Computed values

Q: What does optB88-vdW give for the (100) surface of CoNiSi4 in C2/m (12.4 Å film)?
A: The average DOS within approximately ±0.2 eV of the Fermi level is 0.270 states/eV per atom.

Q: What does PET-OMAD-S (machine-learned potential) give for orthorhombic ZnSb in Pbca?
A: The volume is 23.7 Å³/atom.
As measured, ZnSb (Pbca) has a volume of 24.41 Å³/atom (diffraction).

Task: estimate the PBEsol result for the (10-10) surface of LiAgF2 in R-3m (5.1 Å film).
Answer: ionisation energy 5.74 eV

Task: estimate the LDA result for a sheet of SnSSe in P-3m1 (3-layer slab) (remark: doubtful).
Answer: electron affinity 5.59 eV